DFT results

Crystal & Symmetry & System & Method & Remark & Result & observed \\
\hline
rock-salt strontium telluride & Fm-3m & - & HSE06+D3(BJ) & - & calculated min. direct gap 3.240 eV & smallest direct gap 3.6 eV (optical spectroscopy) \\
AgCs2F4 & I4/mmm & (0 0 1) slab, film thickness 7.4 Å & PET-MAD-S 1.6 (machine-learned potential) & - & γ_surf 0.14 J/m² & - \\
InGa3Te2Se2 & P3m1 & neutral Ga-on-Te antisite (site 1 of 2), 32-atom cell & PBE+D3(BJ) & doubtful: the moment doesn't fit the electron count, so bands are partly filled on this k-mesh & net spin magnetic moment per cell 0.556 μ_B; max. atomic spin moment m_s 0.067 μ_B & - \\
wurtzite aluminum nitride & P6_3mc & (10-10) slab, film thickness 13.5 Å & DFT-LDA & - & electron affinity 2.92 eV & AlN (P63mc): electron affinity 1.9 eV \\
Ga5PN3As & Cm & - & PET-MAD-S 1.6 (machine-learned potential) & - & volume per atom 14.8 Å³/atom & - \\
Zr5C2N3 & R-3m & neutral Vac_N (site 2 of 2), 40-atom simulation cell, with respect to the elemental phases & PET-OMat-S (machine-learned potential) & - & formation enthalpy 3.36 eV & - \\
CuPt-ordered GaInSb2 & R3m & (11-20) slab, film thickness 8.9 Å & DFT-LDA & - & ionization energy 4.76 eV & - \\
L10 PtNi & - & - & r2SCAN meta-GGA & doubtful: it includes the strain energy of another functional's geometry & enthalpy of formation -0.13 eV/atom & Pt0.5Ni0.5 (alloy, Fm-3m): formation enthalpy -9.264 kJ/mol (298 K, solid solution, from solid Pt and Ni) \\
rock-salt silver chloride & Fm-3m & (0 0 1) slab, film thickness 10.9 Å & DFT (PBE) & doubtful: it includes the strain energy of another functional's geometry & γ_surf 0.05 J/m² & - \\
Au2CdInSn & P-6m2 & - & DFT (PBEsol) & - & enthalpy of formation -0.19 eV/atom & - \\
Ni3Sb4 & C2/m & (0 0 1) slab, film thickness 10.4 Å & DFT (PBEsol) & - & electronic DOS in a window of about ±0.2 eV centered on the Fermi energy 0.444 states/eV per atom & - \\
Mg4SiGe & R-3m & (11-20) slab, film thickness 4.5 Å & PET-OMat-S (machine-learned potential) & - & γ_surf 0.67 J/m² & - \\
Ni7PdGe4Si4 & Pm & - & DFT (PBEsol) & - & electronic DOS in a window of about ±0.4 eV centered on the Fermi energy 0.299 states/eV per atom & - \\
Zn2HgCd2Te5 & Cm & - & DFT (PBEsol) & doubtful: it includes the strain energy of another functional's geometry & enthalpy of formation -0.32 eV/atom & - \\
Cr3MnGaAl & P4mm & (110) surface, 6.1 Å film & DFT (PBEsol) & doubtful & γ_surf 2.32 J/m² & - \\
Y4As2S3 & P-6m2 & - & DFT (PBEsol) & - & volume per atom 24.6 Å³/atom & - \\
SiSn & R3m & Sb_Sn (site 4 of 5), Sb doping level: 5% & DFT (PBEsol) & - & electronic DOS in a window of about ±0.4 eV centered on the Fermi energy 0.140 states/eV per atom & - \\
Hf2P2S & P-3m1 & (10-11) slab, film thickness 6.2 Å & WC & doubtful: it includes the strain energy of another functional's geometry & γ_surf 1.07 J/m² & - \\
MoSSe & P3m1 & neutral Mo_i, 36-atom simulation cell, with respect to the elemental phases & SevenNet-l3i5+D3(BJ) (machine-learned potential) & - & formation enthalpy 1.99 eV & - \\
W2S5O & I4/mmm & - & DFT (PBEsol) & doubtful: the cell and its end members may not have kept one structure & excess enthalpy over a mechanical mixture of Pm-3m WO3 and Pm-3m WS3 42.22 meV atom⁻¹ & - \\
Pt2SnHfS8 & - & nanosheet & r²SCAN+rVV10 & doubtful: it includes the strain energy of another functional's geometry & enthalpy of formation -0.75 eV/atom & - \\
Bi2O2Se & I4/mmm & (100) surface, 3.9 Å film & DFT (PBE) & - & electron affinity 3.75 eV & - \\
SnZrSeS3 & - & nanosheet & DFT-LDA & - & mean NN distance 2.528 Å; geometric thickness (center to center of the outermost atoms) 3.121 Å; cell parameter a 3.587 Å; length of lattice vector b 6.444 Å; average distance from Se to its 3 nearest neighbors 2.709 Å; average distance from S to its 3 nearest neighbors 2.558 Å & - \\
MoWSTe3 & P3m1 & neutral Vac_Te (site 3 of 3), 24 atoms per supercell & HSE06 hybrid DFT & - & calculated electronic gap between occupied and empty levels 0.000 eV & - \\
SnGe3 & Pmn2_1 & - & r²SCAN+SOC & doubtful & electronic DOS in a window of about ±0.2 eV centered on the Fermi energy 0.030 states/eV per atom & - \\
hexagonal diplatinum silicide & - & - & AM05 & - & volume per atom 14.3 Å³/atom & Pt2Si (I4/mmm): volume 15.49 Å³/atom (diffraction) \\
GaPN2O & Cm & - & DFT-LDA & - & calculated energy gap 3.62 eV & - \\
fluorite-type PtAl2 & Fm-3m & neutral O interstitial, 24-atom cell, Pt-rich & MACE-MPA-0 (machine-learned potential) & - & formation enthalpy -1.48 eV & - \\
Sn4Pt & Ccce & (1 1 0) slab, film thickness 8.4 Å & DFT (PBE) & - & WF 4.11 eV & Sn4Pt (orthorhombic Sn4Pt, Ccce): work function 4.7 eV (film, (010) face, photoemission secondary electron cut-off) \\
In2Sc3N5 & I4/mmm & (1 1 0) slab, film thickness 6.8 Å & DFT-LDA & - & ionization energy 4.46 eV & - \\
Ga5As4Sb & Cm & Se_As (site 2 of 4), on 1 of 12 sublattice sites & DFT-LDA & - & cell parameter a 7.072 Å; length of lattice vector b 4.076 Å; cell parameter along the c axis 16.58 Å; mean distance between the dopant and its 4 nearest neighbours 2.562 Å; atomic volume change ΔΩ/Ω_0 0.968 % & - \\
ZnRhIrGe & F-43m & (1 1 0) slab, film thickness 8.6 Å & DFT (PBE) & - & electronic DOS in a window of about ±0.2 eV centered on the Fermi energy 0.521 states/eV per atom & - \\